According to GGA-PBE, trigonal ordered Sn0.5Si0.5C [P3m1] has a hole effective mass (harmonic mean over directions) of 0.457 m_e, an isotropic shear modulus μ (Hill approximation) of 118.0 GPa, a Young's modulus (Voigt–Reuss–Hill average) of 281.3 GPa, a stiffness matrix element C11 of 319.8 GPa and a stiffness matrix element C12 of 79.88 GPa.

According to r²SCAN, HfNbCN [P4/mmm] (remark: doubtful: it includes the strain energy of another functional's geometry) has a formation energy from the elements of -1.33 eV per atom.

As measured, SiO2 (rutile (stishovite), P42/mnm) has a highest zone-centre phonon of 967 cm⁻¹ (Raman scattering). At the GGA-PBE level, tetragonal silica [I-42d] (remark: without LO-TO splitting) shows a top zone-centre optical mode of 1087 cm^-1.

According to r²SCAN, trigonal TaPbAsO6 [P312] (remark: without LO-TO splitting) has a top zone-centre optical mode of 764 cm^-1.

At the GW (G₀W₀@PBE) level, Li2Te [Fm-3m] (at 4 GPa) shows a calculated band-gap energy of 3.42 eV.

At the rev-vdW-DF2 level, rhombohedral strontium titanate [R3m] (ε_biax = +1.5% in the (11-20) plane) (remark: doubtful: the cells may differ in a second way, such as a distortion that only some of them made, so their differences needn't come from the stated change) shows a strain energy per atom of 5.208 meV per atom.

In experiments on Nb (bc cubic, Im-3m), the density is 8.57 g/cm³ (293 K). At the GGA-PBEsol level, Nb [Fm-3m] shows a density of 8.536 g/cm^3, an average nearest-neighbor distance of 2.946 Å, a unit-cell edge length a of 4.166 Å and an average Nb-site bond length (12 nearest neighbors) of 2.946 Å.

According to DFT-LDA, tetragonal OsCaSe3 [I4/mcm] (remark: doubtful: it includes the strain energy of another functional's geometry) has a formation energy from the elements of -0.52 eV per atom.

According to PBE+SOC, a sheet of CdSiSeTe2 (+1% uniaxial strain in its plane, at right angles to a shortest lattice vector) (remark: doubtful) has a WF of 4.63 eV.

At the GGA-PBEsol level, monoclinic ordered In0.8Ga0.2As0.6Sb0.4 [Cm] (ε_biax = -0.8% in the (010) plane) shows a strain energy per atom of 1.222 meV per atom and an average in-plane normal stress (+ tensile, − compressive) of -0.810 GPa.

According to GGA-PBEsol, hexagonal Nb2TaCN2 [P-6m2] has a stiffness matrix element C33 of 819.6 GPa, a stiffness matrix element C44 of 178.8 GPa, an orientationally averaged unscreened plasma frequency of 3.984 eV, an ab-plane unscreened plasma frequency of 4.707 eV, a c-axis Drude plasma frequency of 1.817 eV and a ρ0λ averaged over transport directions of 13.61 10⁻¹⁶ Ω m².

At the GGA-PBEsol level, Cr2MoCN2 [Amm2] (at 6 GPa) shows a first-shell N bond distance (max.) of 2.102 Å and a volume change of -1.547 %.

According to GGA-PBEsol, tetragonal aluminum niobate [P-4m2] (at 10 GPa) (remark: doubtful) has an electron band mass of 0.69 m_e.

At the GGA-PBE level, monoclinic NiPtGe2 [P21/m] (ε_biax = -0.5% in the (001) plane) shows a cell volume per atom of 15.3 Å^3/atom.

At the GGA-PBEsol level, orthorhombic ordered ZnSe0.25Te0.75 [Pmm2] (remark: doubtful) shows an average high-frequency dielectric constant of 8.972 and a mean long-wavelength refractive index of 2.995.

According to r²SCAN, monoclinic Al6WTi [C2/m] has a minimum first-shell coordination distance d_min of Ti of 2.681 Å and a first-shell Ti bond distance (max.) of 2.846 Å.